the copper aluminum fluoride Cu2AlF5 (space group Immm) was studied in PET-MAD-S 1.6 (machine-learned potential) (remark: without LO-TO splitting), where its highest zone-center phonon equals 704 cm⁻¹. Within MACE-MPA-0 (machine-learned potential), TiNb6In intermetallic (space group Amm2) (remark: without LO-TO splitting) is found to have a highest zone-center phonon of 230 cm⁻¹. Within HSE06, MoTiGe2Si2 (space group F222) (remark: without LO-TO splitting) is found to have a highest zone-center phonon of 413 cm⁻¹. Within MACE-MPA-0 (machine-learned potential), the strontium magnesium phosphide SrMg2P2 (space group I4/mmm) (remark: without LO-TO splitting) is found to have a highest zone-center phonon of 316 cm⁻¹. Within PET-OMat-S (machine-learned potential), CoAgAl6 intermetallic (space group R-3) (remark: without LO-TO splitting) is found to have a highest zone-center phonon of 373 cm⁻¹. Within MACE-MPA-0 (machine-learned potential), AgLi2AsI6 (space group R-3) (remark: without LO-TO splitting) is found to have a highest zone-center phonon of 189 cm⁻¹. Within HISS, the indium nickel gallium fluoride InNiGaF6 (space group P312) (remark: without LO-TO splitting) is found to have a highest zone-center phonon of 532 cm⁻¹. ordered Mg0.5Cd0.5S (space group P3m1) (in the MgZnS2 lattice) was studied in PBEsol (remark: without LO-TO splitting), where its highest zone-center phonon equals 412 cm⁻¹. Within PET-OMat-S (machine-learned potential), Pd2PtFe5 (space group Cmmm) (remark: without LO-TO splitting) is found to have a highest zone-center phonon of 246 cm⁻¹. YAuO2 (space group P63/mmc) (+1% biaxial strain in the (0001) plane, other dimensions held) was studied in PBEsol (remark: without LO-TO splitting), where its highest zone-center phonon equals 671 cm⁻¹. CaGaAlSe2TeS (space group P1) was studied in PET-OMAD-S+D3(BJ) (machine-learned potential) (remark: without LO-TO splitting), where its highest zone-center phonon equals 452 cm⁻¹. niccolite (NiAs) was studied in LDA (remark: without LO-TO splitting), where its highest zone-center phonon equals 317 cm⁻¹. Mg2NiAg (space group Fm-3m) was studied in PBEsol (remark: without LO-TO splitting), where its highest zone-center phonon equals 282 cm⁻¹. Cu2Sc2GeSiSb2 (space group P-4m2) was studied in HSE06 (remark: without LO-TO splitting), where its highest zone-center phonon equals 242 cm⁻¹. Within rigid-ion Morse (force field), O3-CrLiO2 (+1.6% strain applied along the [0001] axis) (remark: not the ground state; without LO-TO splitting) is found to have a highest zone-center phonon of 771 cm⁻¹. In experiments on unstrained CrLiO2 (R-3m), the highest zone-centre phonon is 589 cm⁻¹ (powder, Raman scattering at ambient conditions). C13H17I2N5O2Pt (space group P-1) was studied in rVV10 (remark: without LO-TO splitting), where its highest zone-center phonon equals 3292 cm⁻¹. the molybdenum chromium titanium nitride Mo2CrTiN4 (space group P-3m1) was studied in HSE12s (remark: without LO-TO splitting), where its highest zone-center phonon equals 712 cm⁻¹. CaMg6Lu intermetallic (space group P-6m2) was studied in r2SCAN (remark: without LO-TO splitting), where its highest zone-center phonon equals 252 cm⁻¹. Within PBEsol, NaMoGa2F6 (space group Fm-3m) (remark: without LO-TO splitting) is found to have a highest zone-center phonon of 553 cm⁻¹. TiMo7 intermetallic (space group Cmmm) was studied in SevenNet-l3i5 (machine-learned potential) (remark: without LO-TO splitting), where its highest zone-center phonon equals 233 cm⁻¹. Within MACE-MPA-0 (machine-learned potential), the copper mercury aluminum sulfide Cu2HgAl2S5 (space group Cm) (remark: without LO-TO splitting) is found to have a highest zone-center phonon of 441 cm⁻¹. Within PET-OMAD-S (machine-learned potential), Sn2InAlBa4P2 (space group Pm) (remark: without LO-TO splitting) is found to have a highest zone-center phonon of 422 cm⁻¹. Within PBEsol, the lead indium tin oxide PbIn2SnO6 (space group R-3) (remark: without LO-TO splitting) is found to have a highest zone-center phonon of 538 cm⁻¹. the niobium vanadium oxide Nb3VO8 (space group Pmmm) was studied in SevenNet-l3i5 (machine-learned potential) (remark: without LO-TO splitting), where its highest zone-center phonon equals 580 cm⁻¹. In3Al2P4As (space group Imm2) was studied in PBEsol (remark: without LO-TO splitting), where its highest zone-center phonon equals 416 cm⁻¹. Sr2CN2H2 (space group P-3m1) was studied in PET-MAD-S 1.6 (machine-learned potential) (remark: without LO-TO splitting), where its highest zone-center phonon equals 2074 cm⁻¹. Within rVV10, C14H22Cl2Cu2N4O2 (space group P-1) (pressure: 6 GPa) (remark: doubtful: the cell isn't fully relaxed; without LO-TO splitting) is found to have a highest zone-center phonon of 3245 cm⁻¹. Within PBEsol, Co2NiPd intermetallic (space group P21/m) (remark: without LO-TO splitting) is found to have a highest zone-center phonon of 281 cm⁻¹. Within PET-OMat-S (machine-learned potential), InAlPBi (space group P3m1) (remark: without LO-TO splitting) is found to have a highest zone-center phonon of 334 cm⁻¹. AuCuBrI (space group P3m1) was studied in WC (remark: without LO-TO splitting), where its highest zone-center phonon equals 183 cm⁻¹. Within MACE-MPA-0 (machine-learned potential), the palladium indium bismuth antimonide Pd6In2BiSb (space group P-6m2) (remark: without LO-TO splitting) is found to have a highest zone-center phonon of 189 cm⁻¹. Within r2SCAN+D3(BJ), CdTeSe2 (space group C2/m) (remark: without LO-TO splitting) is found to have a highest zone-center phonon of 193 cm⁻¹.